Simulation summary

## CGe12Si3 in #156
PBEsol results
lowest zone-centre optic mode frequency (negative when imaginary): 35.15 cm-1

## WRu2Ni in #123, -2% uniaxial strain along [001]
HSE06 results
remark: without LO-TO splitting
highest Γ-point phonon frequency: 258 cm-1

## Ba2Zn2GeSn in #187
MACE-MPA-0 (machine-learned potential) results
remark: without LO-TO splitting
highest Γ-point phonon frequency: 180 cm-1

## BaMgTeSe in #6
r2SCAN results
density: 4.862 g/cm^3
average nearest-neighbor distance: 2.928 angstrom
unit-cell parameter a: 7.787 angstrom
b-axis lattice constant: 4.282 angstrom
c-axis lattice parameter: 7.868 angstrom
lattice parameter β (conventional cell): 106.5 °

## In2Al2PSb3 in #25
PBEsol results
volume per atom: 29 A^3/atom

## Fe2Ni2Ga in #166
PBEsol results
formation energy per atom: -0.1 eV atom⁻¹

## Sr2PdAl2Ga in #187
LDA results
calculated electronic band gap: 0.0 eV

## Ag2SnSeTe2 in #36
mBEEF results
volume per atom: 32 A^3/atom

## In2PbCl2Br2 in #12
HSE06 results
calculated smallest direct gap: 2.586 eV

## CsKAgSb in #40
GAM results
average electron effective mass: 0.20 m_e

## ordered In0.2Ga0.8P in #119
GFN1-xTB (tight binding) results
polycrystalline shear modulus in the Voigt-Reuss-Hill approximation: 37.04 GPa
Hill-averaged Young's modulus: 94.77 GPa
c11: 126.3 GPa
c12: 32.81 GPa
c13: 54.61 GPa
c33: 107.7 GPa

## CaMg5As4 in #164
LDA results
average electron effective mass: 0.36 m_e

## ordered Ti0.25Zr0.75 in #25
PBEsol results
volume per atom: 21 A^3/atom

## Hf2RuAu in #225
PBEsol results
lowest zone-centre optic mode frequency (negative when imaginary): 69.37 cm-1

## Na2CdZnF6 in #225
PET-MAD-S 1.6 (machine-learned potential) results
formation energy per atom: -2.6 eV atom⁻¹

## Cu2SiS3 in Cmc21, -3% biaxial strain in the (001) plane
HSE06 results
calculated smallest direct gap: 2.457 eV
energy relative to the unstrained structure: 16.54 meV/atom
mean in-plane normal stress in the tension-positive convention: -5.117 GPa
experimental value: unstrained Cu2SiS3 (Cc): band gap = 2.56 eV (powder)

## NaScGeO4 in #82
DD-RSH-CAM results
calculated electronic band gap: 8.2 eV

## SrCu4P2 in R-3m
PET-OMat-S (machine-learned potential) results
formation energy per atom: -0.4 eV atom⁻¹

## Sc5Co4Ni in P4/mmm
r2SCAN results
N(E) within ~0.2 eV of EF: 0.384 states/eV per atom
spin polarisation near the Fermi level: 27.79 %
maximum spin magnetic moment on a single atom: 1.137 μB

## Mg5Ag3 in #65
PET-OMat-S (machine-learned potential) results
polycrystalline shear modulus in the Voigt-Reuss-Hill approximation: 24.05 GPa
Hill-averaged Young's modulus: 62.57 GPa
polycrystalline Poisson's ratio ν (Hill average): 0.301
longitudinal sound speed in the polycrystalline material: 4.202 km/s
transverse sound velocity vt of the polycrystalline aggregate: 2.242 km/s
elastic-constant Debye temperature TD: 277.9 K

## BeHg2Zn2Se5 in #119
mBEEF results
average electron effective mass: 0.10 m_e

## Ir5Rh in #123
r2SCAN results
unit-cell parameter a: 2.713 angstrom
c-axis lattice parameter: 11.52 angstrom
density: 20.85 g/cm^3
average nearest-neighbor distance: 2.705 angstrom

## Pd3Nb2O8 in #2
HSE06 results
volume per atom: 14 A^3/atom

## Ni3In2Se2 in R-3m, at 8 GPa
r2SCAN results
remark: without LO-TO splitting
highest Γ-point phonon frequency: 363 cm-1

## Al3GaP2AsSb in #25
PBEsol results
remark: doubtful
hole eff. mass (directional harmonic avg.): 0.365 m_e

## 1T-hafnium disulfide in #164, +3.6% uniaxial strain along [1-100]
r2SCAN+rVV10 results
energy relative to the unstrained structure: 12.45 meV/atom
uniaxial stress (tension positive): 4.979 GPa

## ordered Sn0.5Si0.5O2 in #88
r2SCAN results
static dielectric constant ε0: 17

## Lu3Sc3TaO12 in #146
HSE03 results
excess enthalpy over a mechanical mixture of R-3 Sc6TaO12 and R-3 Lu6TaO12: 13.32 meV/atom

## ScNb2Si in #123
LDA (VWN) results
calculated electronic band gap: 0.0 eV

## ordered MnS0.75Se0.25 in #8
LDA results
remark: not the ground state; doubtful: it includes the strain energy of another functional's geometry
formation energy per atom: 0.0 eV atom⁻¹

## TiPtAu in #129
MACE-MPA-0 (machine-learned potential) results
incompressibility: 178 GPa

## CdNiSnSe4 in #82
WC results
remark: not the ground state
N(E) within ~0.2 eV of EF: 0.651 states/eV per atom
spin polarisation near the Fermi level: -64.09 %
maximum spin magnetic moment on a single atom: 1.089 μB